{"formula": "Li3As", "sg": "P6_3/mmc", "xc": "diffusion Monte Carlo on cohesion (with LDA's fixed nodes)", "diffusion Monte Carlo cohesive energy [eV/atom]": 2.75}
{"formula": "Fe9B", "sg": "P63/mmc", "xc": "DFT-r2SCAN", "elastic shear modulus [GPa]": 77, "Young's modulus E [GPa]": 203}
{"formula": "Te2S3", "sg": "P3_221", "xc": "r²SCAN+rVV10", "volumetric mass density [g cm⁻³]": 4.23, "decomposition energy ΔE_d (compound minus competing phases) [meV/atom]": 51, "cohesive energy [eV/atom]": 2.80}
{"formula": "BiPtTiO6", "sg": "C2", "xc": "r²SCAN+rVV10", "mean atomic volume [Å^3/atom]": 11.6}
{"formula": "Ag2HfGeO5", "sg": "P4/nmm", "xc": "DFT-r2SCAN", "magnetic moment per atom [μ_B/atom]": 0.00}
{"formula": "Mg4Si2O7F2", "sg": "Imm2", "xc": "r²SCAN+rVV10", "elastic shear modulus [GPa]": 24.8, "Young's modulus E [GPa]": 65.2}
{"formula": "ZnBe2Te3", "sg": "Imm2", "xc": "r²SCAN+rVV10", "volumetric mass density [g cm⁻³]": 5.34, "decomposition energy ΔE_d (compound minus competing phases) [meV/atom]": 9, "cohesive energy [eV/atom]": 3.30}
{"formula": "K4Sr4TiNb4Tc3O24", "sg": "P-43m", "xc": "DFT-r2SCAN", "ΔH_f [eV/atom]": -2.73}
{"formula": "Cu2AuAsS4(312) surface", "sg": "I-42m", "xc": "r²SCAN+rVV10", "remark": "perhaps lowered by a distortion", "surface energy per unit area [J/m2]": 0.44}
{"formula": "Gd2SnO4", "sg": "C2/c", "xc": "r²SCAN+rVV10", "calculated bandgap energy [eV]": 2.15}
{"formula": "MnPd4Ag", "sg": "P4/mmm", "case": "u: 5.1, double counting: fixed, bands: r2scan, kelvin: 600", "xc": "r²SCAN+DMFT at 600 K with U = 5.1 eV and a fixed double counting", "share of the density of states projected onto magnetic ions at the poorer gap edge in dynamical mean-field theory (0 if there is no gap or a wide band sets it) [%]": 0.00}
{"formula": "Bi2Mg8Te5(101) surface", "sg": "C2", "xc": "r²SCAN+rVV10", "surface energy per unit area [J/m2]": 0.53}
{"formula": "LaGaO2", "sg": "P2_1", "xc": "DFT-r2SCAN", "ΔH_f [eV/atom]": -2.72}
{"formula": "Sr2CaAlWN5", "sg": "P-1", "xc": "DFT-r2SCAN", "magnetic moment per atom [μ_B/atom]": 0.00}
{"formula": "Rb2K4CdP2Te", "sg": "R-3m", "xc": "HSE06 under pressure (with r²SCAN's cells and pressures)", "change in the lowest direct HSE06 energy gap per unit volumetric strain [eV]": -2.83}
{"formula": "NiPd5B(13-1) surface", "sg": "Cm", "xc": "DFT-r2SCAN", "surface energy per unit area [J/m2]": 1.59}
{"formula": "Mn6RuSn", "sg": "Fm-3m", "xc": "DFT-r2SCAN", "remark": "the magnetic order is undecided", "largest local moment [Bohr magnetons]": 3.81, "volume magnetization μ_0M [T]": 0.00, "Fermi-level spin polarization magnitude [%]": 0.00, "E(lowest non-FM order) − E(FM) [meV per magnetic atom]": -177.7}
{"formula": "TaFe4P2", "sg": "P4_2/mnm", "xc": "DFT-r2SCAN", "calculated bandgap energy [eV]": 0.00}
{"formula": "Mn2CuGa", "sg": "P4/mmm", "xc": "DFT-r2SCAN", "largest local moment [Bohr magnetons]": 3.70, "volume magnetization μ_0M [T]": 0.00, "Fermi-level spin polarization magnitude [%]": 0.00, "E(lowest non-FM order) − E(FM) [meV per magnetic atom]": -18}
{"formula": "hübnerite (MnWO4)", "xc": "r²SCAN+U", "largest local moment [Bohr magnetons]": 4.18, "volume magnetization μ_0M [T]": 0.00, "E(lowest non-FM order) − E(FM) [meV per magnetic atom]": -6, "measured": "ordered moment = 4.5 μB (wolframite, monoclinic P2/c, for Mn, 9 K, neutron diffraction)"}
{"formula": "CaMnFeHfO6", "sg": "P2_1", "xc": "DFT-r2SCAN", "magnetic moment per atom [μ_B/atom]": 0.00}
{"formula": "VO2(B)", "sg": "C2/m", "xc": "r²SCAN+U", "largest local moment [Bohr magnetons]": 1.06, "volume magnetization μ_0M [T]": 0.34, "Fermi-level spin polarization magnitude [%]": 100, "E(lowest non-FM order) − E(FM) [meV per magnetic atom]": 7}
{"formula": "MgFeGe", "sg": "Pnnm", "xc": "DFT-r2SCAN", "volumetric mass density [g cm⁻³]": 5.19, "cohesive energy [eV/atom]": 3.38, "total DOS at the Fermi energy [per eV per atom]": 0.417}
{"formula": "Sr2RuNbO6", "sg": "P2_1/c", "xc": "r²SCAN+DMFT at 600 K, paramagnetic", "largest DMFT instantaneous on-site magnetic moment (z component) [Bohr magnetons]": 1.36, "largest long-time local moment (z component, paramagnetic DMFT) [Bohr magnetons]": 0.86}